Simulation summary

* AcGaO3 (space group R-3c): HSE06 calculated E_g 4.90 eV
* Fe3 Ge2 Mn3 P1 (space group P-62m): r2SCAN calculated E_g 0.00 eV
* MgMoN2 (space group P63/mmc): r2SCAN calculated E_g 1.06 eV
* BaSrHf2N4 (space group P4mm): G0W0 with spin-orbit coupling calculated E_g 2.50 eV
* Ca2 O6 Sn1 Ti1 (space group R3): r2SCANh calculated E_g 4.68 eV
* Cs2AgAuCl6 (space group I4cm): HSE06 calculated E_g 2.21 eV
* copper mercury iodide (space group I-4): HSE06 calculated E_g 1.71 eV [expt.: Cu2HgI4 (I-42m): band gap = 1.96 eV (film, optical measurement)]
* Pt1 Zr1 (space group Pnma): r2SCAN calculated E_g 0.00 eV [expt.: Pt1 Zr1 (Cmcm): band gap = 0 eV (a metal, no gap)]
* strontium hexafluorotitanate (space group R-3): HSE06 calculated E_g 7.21 eV
* Rb2TlSb3 (space group R3m): HSE06 calculated E_g 0.86 eV
* Cu1 Hf1 Na1 S3 (space group Cmcm): r2SCAN calculated E_g 0.93 eV [expt.: Cu1 Hf1 Na1 S3 (Pnma): band gap = 1.5 eV (powder, diffuse reflectance)]
* Br6 Co1 Th1 (space group R3): r2SCAN+U calculated E_g 2.94 eV
* Ca1 Cu1 Lu1 S3 (space group Cmcm): HSEsol calculated E_g 2.13 eV
* Ba2 Nb1 O6 V1 (space group I4/mmm): r2SCAN+U calculated E_g 0.54 eV
* Li4BaP2 (space group R-3m): HSE06 calculated E_g 1.35 eV
* Cl2 Cu1 Na1 (space group R-3m): PBE calculated E_g 2.88 eV
* Ba1 Cs2 O4 (space group Ibam): r2SCAN calculated E_g 3.19 eV
* Ba1 Ge2 Ni2 (space group I4/mmm): r2SCAN+rVV10 calculated E_g 0.00 eV
* Co1 K1 O2 (space group I-42d): HSE06 calculated E_g 2.81 eV
* Al1 Na3 P2 (space group Ibam): HSE06 calculated E_g 2.20 eV
* Cs2K4AsP (space group P4/mmm): HSE06 calculated E_g 1.89 eV
* Fe2TiO5 (space group Cmcm): r2SCAN+U calculated E_g 2.59 eV [expt.: band gap = 2.3 eV (pseudobrookite)]
* S5 Th4 V1 (space group R-3m): r2SCAN calculated E_g 0.00 eV
* As3 Rb1 Zn4 (space group P4/mmm): HSE06 calculated E_g 0.72 eV [expt.: band gap = 0.58 eV (polycrystal, Arrhenius fit of intrinsic resistivity above 595 K)]